Computed values

C1 Pb1 Si1 Sn1 [No. 156] was studied in r²SCAN+rVV10+SOC (remark: doubtful: it includes the strain energy of another functional's geometry), where its E$_{form}$ equals 0.41 eV/atom.
Within PBE, Cl6 Pb1 Zn1 [No. 148] is found to have a C$_{33}$ of 49.67 GPa, a C$_{44}$ of 15.67 GPa, a Poisson's ratio (Hill) of 0.246, a polycrystalline longitudinal elastic wave velocity v$_{l}$ of 3.011 km s⁻¹, an aggregate shear-wave velocity V$_{S}$ of 1.747 km s⁻¹ and a Debye temperature Θ$_{D}$ from the average sound velocity of 195.3 K.
Within PBE, As1 O7 Sb1 Si1 [No. 173] (+0.8% biaxial strain in the (11-20) plane) is found to have a c of 13.27 Å, a density ρ of 3.844 g/cm3, an average nearest-neighbour interatomic distance of 1.765 Å, a smallest first-neighbour distance of silicon of 1.783 Å, a longest Si–X distance (X = first-shell neighbor) of 1.830 Å and an ε$_{zz}$ (z normal to the (11-20) plane) of -0.455 %.
beta-Mg$_{2}$P$_{2}$O$_{7}$ [No. 12] was studied in SevenNet-0 (machine-learned potential), where its E$_{form}$ equals -2.58 eV/atom.
When In2 S3 (R-3c) is measured, the volume is 21.83 Å³/atom (diffraction). In2 S3 [No. 9] was studied in PET-OMAD-S+D3(BJ) (machine-learned potential), where its V/N equals 23.4 Å^3/atom.
B1 Ga1 P2 [No. 160] was studied in MACE-MPA-0 (machine-learned potential), where its B$_{0}$ equals 95 GPa.
body-centered cubic Ag was studied in LDA (VWN) (remark: doubtful: it includes the strain energy of another functional's geometry), where its relative total energy (R-3m phase taken as zero) equals 31.78 meV per atom.
In experiments on Cu2MnSnS4 (I-42m), the ordered moment is 4.28 μB (for Mn, at 2 K, by neutron diffraction, on a single crystal). Within PBE, stannite-type Cu$_{2}$MnSnS$_{4}$ (+1.5% uniaxial strain along [100], other dimensions held) is found to have a N(E) within ~0.2 eV of E$_{F}$ of 0.117 states/eV per atom, a spin polarization near the Fermi level of 18.27 %, a largest local magnetic moment (spin contribution) of 3.985 μB and a total energy per atom referenced to zero strain of 1.465 meV per atom.
Within LDA, Ga1 N2 Sb1 [No. 156] is found to have an E$_{form}$ of -0.12 eV/atom.
Within PBEsol, Ag5CdGe2 [Pmm2] is found to have a V/N of 17.3 Å^3/atom.
Ta1 W1 [No. 65] was studied in LDA, where its V/N equals 16.1 Å^3/atom.
Within PET-MAD-S 1.6+D3(BJ) (machine-learned potential), Bi1 Sb3 Se3 Te3 [No. 160] (-0.8% uniaxial strain along [100]) is found to have a V/N of 30.3 Å^3/atom.
Al1 As1 B1 Sb1 [No. 160] was studied in PBEsol, where its density ρ equals 4.726 g/cm3, its average nearest-neighbour interatomic distance equals 2.230 Å, its a-axis length equals 3.844 Å, its c equals 19.32 Å and its average distance from the B site to its 4 nearest neighbors equals 2.277 Å.
Within PET-OMat-S (machine-learned potential), face-centered cubic Au (+1.6% uniaxial strain along [001]) is found to have a total energy per atom referenced to zero strain of 0.137 meV per atom and a σ (uniaxial, tension positive) of 0.214 GPa.
Cl1 F1 Sn1 [No. 129] was studied in r²SCAN (remark: without LO-TO splitting), where its highest optical phonon frequency at Γ equals 290 cm^-1.
Al1 In5 N4 P2 [No. 8] (+3.6% uniaxial strain along [100]) was studied in HSEsol, where its calculated band gap equals 0.00 eV.